Benchmark for Rb2TaCl6 (Fm-3m)

Lattice constant a. Calculations give 10.04 Å with DFT (r2SCAN) and 10.31 Å with DFT (PBE). Measurements give 10.08 Å (single crystal, 296 K, single-crystal X-ray diffraction) and 10.069 Å (cubic K2PtCl6-type, 300 K, powder XRD).